## CuNiCr2O8 [C2/m, No. 12], (110) face, outermost layer O, subsurface Cr and 3 O, from the bulk band edges
r2SCAN+U results
E_vac − E_CBM: 7.74 eV

## BaNi(SO4)2 [C2/m], (100) surface, ending in O over O and S, from the bulk band edges
HSE06 hybrid DFT results
E_vac − E_CBM: 3.08 eV

## magnesium hydroxyfluoride (Mg(OH)F) [Pnma, No. 62], (101) face, outermost layer H, subsurface F, from the bulk band edges
r2SCAN meta-GGA results
E_vac − E_CBM: 1.20 eV

## Mg3MnO2(BO3)2 [C2/m], (11-1) surface, ending in O over O and O, from the bulk band edges
HSE06 hybrid DFT results
E_vac − E_CBM: 4.64 eV

## C18H30CdN4O6S2 [P-1], (111) surface, ending in 2 H over OH (out of OH2), H (out of OH2) and C, from the bulk band edges
HSE06 hybrid DFT results
E_vac − E_CBM: 2.63 eV

## SrGa2Sb2O7 [R32, No. 155], (01-12) face, outermost layer half a layer of O, subsurface Sb, from the bulk band edges
r2SCAN meta-GGA results
E_vac − E_CBM: 2.66 eV

## wurtzite-kesterite Ag2ZnSiS4, (011) face, outermost layer half a layer of Ag, subsurface Ag and S, from the bulk band edges
HSE06 hybrid DFT results
E_vac − E_CBM: 3.36 eV

## RbNaO [P4/nmm, No. 129], (101) face, outermost layer Rb, subsurface Na, from the bulk band edges
r2SCAN meta-GGA results
E_vac − E_CBM: -0.89 eV

## Ca2Ni3O8 [C2/m, No. 12], (110) face, outermost layer O, subsurface O and Ca, from the bulk band edges
r2SCAN+U results
E_vac − E_CBM: 4.60 eV

## Mg4ZnSe5 [R3m], (11-20) surface, ending in Mg4ZnSe5 over Mg4ZnSe5, from the bulk band edges
HSE06 hybrid DFT results
E_vac − E_CBM: 3.56 eV

## Sr3AlHO4 [I4/mcm, No. 140], (100) face, outermost layer Sr, subsurface 2 O, from the bulk band edges
r2SCAN meta-GGA results
E_vac − E_CBM: -1.04 eV

## BiCuO3 [Pnma], (001) surface, ending in half a plane of Bi2Cu2 over O, 2 O, 2 O, O, Bi2Cu2 and O, from the bulk band edges
r2SCAN meta-GGA results
E_vac − E_CBM: 5.27 eV

## CBTS (BaCu2SnS4) [P3121, No. 152], (0001) face, outermost layer half a layer of Ba, subsurface S, from the bulk band edges
r2SCAN meta-GGA results
E_vac − E_CBM: 2.71 eV
experiment: BaCu2SnS4 (P3121): electron affinity = 3.28 eV (film, UPS and inverse photoemission)

## Ag3SiF7 [Cm], (010) surface, ending in Ag over 2 F, from the bulk band edges
r2SCAN meta-GGA results
E_vac − E_CBM: 5.90 eV

## double perovskite Ba2NiMoO6, (100) face, outermost layer NiMoO4, subsurface O, from the bulk band edges
HSE06 hybrid DFT results
E_vac − E_CBM: 3.97 eV

## L21 Fe2TiSi, (111) face, outermost layer Ti, subsurface Fe, from the bulk band edges
HSE06 hybrid DFT results
E_vac − E_CBM: 1.47 eV